Crystal & Symmetry & Case & Functional & Remark & Result & expt. \\
\hline
rock-salt rubidium bromide & - & -1% uniaxial strain along [001] & PBE+D3(BJ) & - & atomic volume 40.0 A^3/atom & unstrained RbBr (Fm-3m): volume = 40.65 Å³/atom (diffraction) \\
W2Mo2SeTe7 & #156 & -3% biaxial strain in the (0001) plane & HSE06@PBE & - & theoretical direct gap E_g,dir 1.295 eV & - \\
monoclinic Ba2BiSbO6 & - & - & HSE06@PBE & doubtful: the step to a band edge, which was taken from another method's bands, may not hold here & theoretical direct gap E_g,dir 4.134 eV & - \\
NbWS4 & - & 2D slab & GGA-PBEsol & - & ΔH_f -1.01 eV per atom & - \\
L10 PtPd & P4/mmm & - & GGA-PBEsol & - & atomic volume 14.8 A^3/atom & - \\
MgZnO2 & #156 & - & GGA-PBEsol & - & ΔH_f -2.10 eV per atom & - \\
BeCd2SSe2 & #44 & - & PET-OMat-S (machine-learned potential) & - & ΔH_f -0.65 eV per atom & - \\
Ti4MoN5 & R-3m & - & GGA-PBE & doubtful: it includes the strain energy of another functional's geometry & ΔH_f -1.43 eV per atom & - \\
Mg6GaSb & #25 & on the lattice of Ag6GaSb & GGA-PBEsol & - & mean NN distance 2.854 Å; ⟨d_NN⟩ (Mg site, 12-fold coordination) 2.919 Å & - \\
Sc2InGaO6 & R3 & -3.6% biaxial strain in the (0001) plane, other dimensions held & GGA-PBEsol & doubtful & elastic strain energy 48.72 meV per atom & - \\
Mo3Sb2 & R-3m & at 9 GPa & revTPSS & - & atomic volume 18.1 A^3/atom & - \\
Zn4SbB3O10 & Cm & +3% uniaxial strain along [100], other dimensions held & GGA-PBE & - & theoretical E_gap 2.32 eV & - \\
SnSi3C4 & #38 & - & GGA-PBEsol & doubtful & orientationally averaged electronic relative permittivity ε_r,∞ 7.846 & - \\
Pb5SSe2Te2 & #44 & - & DFT-LDA & - & ΔH_f -0.44 eV per atom & - \\
Ba3C & #193 & -0.5% biaxial strain in the (0001) plane & RPBE & - & atomic volume 45.1 A^3/atom & - \\
Ni7Ge2Si2 & P3m1 & at 8 GPa & AM05 & - & electronic density of states near the Fermi level (within about 0.4 eV) 0.492 states/eV per atom & - \\
InAgAu2Sn2 & #71 & - & r2SCAN meta-GGA & - & electronic density of states near the Fermi level (within about 0.2 eV) 0.390 states/eV per atom & - \\
Fe4CoPd & #6 & - & PET-OMat-S (machine-learned potential) & - & atomic volume 12.4 A^3/atom & - \\
Ge3Si3N8 & #6 & - & PBE0@PBE & - & theoretical direct gap E_g,dir 5.716 eV & - \\
rhombohedral barium titanate & #160 & +2% biaxial strain in the (0001) plane & GGA-PBEsol & - & theoretical E_gap 2.47 eV & unstrained BaTiO3 (tetragonal, P4mm): band gap = 3.2 eV (approximate) \\
CsVWO6 & #74 & - & r2SCAN meta-GGA & - & highest spin magnetic moment among all atomic sites 0.000 Bohr magnetons & - \\
RbCuTe & #129 & +1% biaxial strain in the (001) plane & PBE+D3 & without LO-TO splitting & highest Γ-point phonon frequency 123 cm⁻¹ & - \\
ScBP2 & Amm2 & at 12 GPa & TPSS & - & electronic density of states near the Fermi level (within about 0.4 eV) 0.221 states/eV per atom & - \\
rutile-type iridium oxide & - & - & r2SCAN+D3(BJ) & - & atomic volume 10.5 A^3/atom & volume = 10.68 Å³/atom (diffraction) \\
PbBiSbTe4 & I-4m2 & - & GGA-PBEsol & - & atomic volume 34.4 A^3/atom & - \\
ZrSi2O6 & C222 & -3% biaxial strain in the (100) plane & GGA-PBEsol & - & elastic strain energy 13.83 meV per atom; average in-plane stress (σ_xx + σ_yy)/2 (tensile > 0) -4.036 GPa & - \\
LiMn5O7F & R3m & - & PBE+U & - & atomic volume 11.5 A^3/atom & - \\
Ba2SrTi3O9 & #156 & -2% uniaxial strain along [1-100] & rigid-ion Morse (force field) & doubtful & atomic volume 12.5 A^3/atom & - \\
Ag2SeBr6 & #225 & - & r2SCAN meta-GGA & - & hole conductivity effective mass (directional harmonic mean) 0.998 m₀ & - \\
SnGeC3 & #160 & - & PET-OMat-S (machine-learned potential) & without LO-TO splitting & highest Γ-point phonon frequency 1040 cm⁻¹ & - \\
tin disulfide (SnS2) & #227 & - & optB88-vdW & doubtful: it includes the strain energy of another functional's geometry & ΔH_f -0.54 eV per atom & SnS2 (P-3m1): formation enthalpy = -0.532 eV/atom (298 K) \\
33R-silicon carbide & - & -0.8% uniaxial strain along [0001] & GGA-PBEsol & - & mean transverse strain ε_trans 0.080 % & - \\